First-principles data

- HgMg2O3 (P-3m1): PBEsol (remark: doubtful) hole effective mass mh* harmonically averaged over directions 1.017 m0
- ordered Hf0.5Zr0.5N (P-3m1): PBEsol (remark: doubtful) electronic density of states near the Fermi level (within about 0.2 eV) 0.289 states/eV per atom
- common salt: MACE-MPA-0 (machine-learned potential) volume per atom 23.3 Å3/atom; vs experiment: volume = 22.43 Å³/atom (diffraction)
- In3PAs2 (Pmm2), under biaxial strain of -1% in the (001) plane: PBEsol (remark: without LO-TO splitting) highest Γ-point phonon frequency 318 1/cm
- wurtzite gallium monoarsenide, [0001] axis strained by +3.6%, remaining dimensions unchanged: B3LYP calculated Eg 1.20 eV; vs experiment: unstrained GaAs (sphalerite, F-43m): band gap = 1.42 eV (298 K)
- InLuO3 (R-3c): r²SCAN volume per atom 13.8 Å3/atom
- Mg4Cd3S4Se3 (R3m): LDA hole effective mass mh* harmonically averaged over directions 0.435 m0
- GaFe3B (Pm-3m), NM calculation: PBE calculated Eg 0.00 eV
- MnNiO2 (P4/mmm): PBE net spin moment 1.55 μB per atom
- Pd2LaGe2 (I4/mmm): PBEsol electronic density of states near the Fermi level (within about 0.2 eV) 0.563 states/eV per atom
- Sc5In2N7 (Immm), -2.4% uniaxial strain along [100]: PBEsol longest center-to-vertex distance in the Sc coordination polyhedron 2.283 Å, strain averaged over the two transverse directions 0.528 %
- 10H-zinc monosulfide (P6_3mc), +1.5% [11-20] uniaxial strain: PET-OMat-S (machine-learned potential) E_strain 1.331 meV atom⁻¹, uniaxial tensile stress (negative in compression) 1.394 GPa
- Ti2NbMoO8 (C2/m): PBE net spin moment 0.16 μB per atom
- ordered TiSi0.5Ge0.5 (Pmmm), under +4.5% shear between [010] and [001]: LDA electronic density of states near the Fermi level (within about 0.2 eV) 0.527 states/eV per atom, E_strain -2.504 meV atom⁻¹, shear stress -0.752 GPa
- Sn3In4Ba (P4/mmm): LDA volume per atom 29.4 Å3/atom
- cubic perovskite YAlO3 (Pm-3m), at 15 GPa: PBE (remark: without LO-TO splitting) highest Γ-point phonon frequency 853 1/cm
- Ti2Ta2Si3Ge (Pm), constrained to the W2Ti2Si3Ge lattice: PBEsol electronic density of states near the Fermi level (within about 0.2 eV) 0.600 states/eV per atom
- NbLaBa2O6 (C2/m): PBE+D3(BJ) calculated Eg 3.17 eV
- Nb2TaCN2 (C2), under biaxial strain of +3.6% in the (100) plane, other dimensions fixed: PET-OMat-S (machine-learned potential) E_strain 58.61 meV atom⁻¹, mean in-plane stress (negative in compression) 21.24 GPa
- ScGaAl2N4 (Cm), -3% uniaxial strain along [010]: PBEsol volume per atom 11.4 Å3/atom
- ordered GaP0.5As0.5 (P-4m2), under biaxial strain of -0.5% in the (100) plane: MACE-MPA-0 (machine-learned potential) volume per atom 22.1 Å3/atom
- B1 sodium hydride, under biaxial strain of +1% in the (001) plane: PBEsol (remark: without LO-TO splitting) highest Γ-point phonon frequency 544 1/cm; vs experiment: unstrained NaH (Fm-3m): highest zone-centre phonon = 500.3 cm⁻¹ (powder, zone-centre TO phonon)
- Mo2VSc (P2/m), under biaxial strain of +1.5% in the (010) plane: revPBE electronic density of states near the Fermi level (within about 0.2 eV) 1.063 states/eV per atom, ⟨vF⟩ 3.524 10⁵ m/s, E_strain 4.061 meV atom⁻¹, mean in-plane stress (negative in compression) 2.528 GPa
- ordered Ga0.25Al0.75N (P-4m2), under 15 GPa: MACE-MPA-0+D3(BJ) (machine-learned potential) volume per atom 10.0 Å3/atom
- K (Fm-3m): r²SCAN bulk modulus 4 GPa; vs experiment: K (Im-3m): bulk modulus = 3.2 GPa (300 K)
- In6TeS5, sheet: HSE06@PBE calculated smallest direct gap 2.800 eV
- ordered BeSe0.75S1.25 (P1): LDA calculated Eg 0.55 eV
- zinc-blende aluminum monophosphide (F-43m): WC G_VRH 45.73 GPa, polycrystalline Young's modulus (Hill) 116.8 GPa, E − EWZ -3.57 meV atom⁻¹, Poisson's ratio (Voigt–Reuss–Hill average) 0.277, empirically estimated Vickers hardness 6.905 GPa; vs experiment: microindentation hardness = 5.5 GPa
- CsCl-type cobalt monoaluminide: LAK volume per atom 11.5 Å3/atom
- calcium pyroniobate (Cmc2_1): SCAN electron effective mass m* 1.31 m0
- strontium tin oxide (P4/mbm), under biaxial strain of -2.25% in the (001) plane, other dimensions fixed: HSE06@PBE calculated Eg 3.43 eV; vs experiment: unstrained SrSnO3 (Pnma): optical gap = 4.1 eV (roughly, an indirect gap, at an unstated temperature)
- GaAl4Sb5 (Cm), +2.4% biaxial strain in the (100) plane: PET-OMat-S (machine-learned potential) E_strain 10.02 meV atom⁻¹, mean in-plane stress (negative in compression) 2.166 GPa